Computed values

| Crystal | Symmetry | Theory | Remark | Net moment [μB/atom] | expt. |
|---|---|---|---|---|---|
| ZrWAl6 | P4/mmm | r2SCAN | - | 0.00 | - |
| BTe | R-3m | rev-vdW-DF2 | - | 0.00 | - |
| Na2Ca2(CO3)3 | Amm2 | r2SCAN | - | 0.00 | - |
| yttrium nickel antimonide (YNiSb) | F-43m, No. 216 | r2SCANh | - | 0.00 | - |
| Li12Fe4TaO32H4P7 | P1, No. 1 | r2SCAN+U | the magnetic order is undecided | 0.00 | - |
| NaSr6NbB6O18 | R-3, No. 148 | r2SCAN | - | 0.00 | - |
| Ge5TeSe4 | Cm, No. 8 | r2SCAN+rVV10 | - | 0.00 | - |
| Zr-Co compound Zr6Co23 | Fm-3m, No. 225 | r2SCAN | - | 1.15 | - |
| CaFeO5As | P2_12_12_1, No. 19 | r2SCAN+U | - | 0.00 | - |
| hafnium copper germanide (Hf3Cu4Ge2) | P-62m, No. 189 | r2SCAN | - | 0.00 | - |
| La2N2S | C2/c, No. 15 | HSE06 | - | 0.00 | - |
| Ca-Au-In compound Ca6AuIn2 | P4_2/mnm, No. 136 | r2SCAN | - | 0.00 | - |
| La5Te5S2 | C2/m, No. 12 | r2SCAN+rVV10 | - | 0.00 | - |
| Mn-Fe-Al compound MnFeAl2 | Pmmm, No. 47 | r2SCAN | - | 0.00 | MnFeAl2 (alloy, Pm-3m): saturation moment per atom 0.44 μB (2 K, SQUID) |
| magnesium mercury sulfide (Mg3HgS4) | P-43m, No. 215 | PBE0 | - | 0.00 | - |
| K3ScSi2O7 | P63/mmc | r2SCAN+rVV10 | - | 0.00 | - |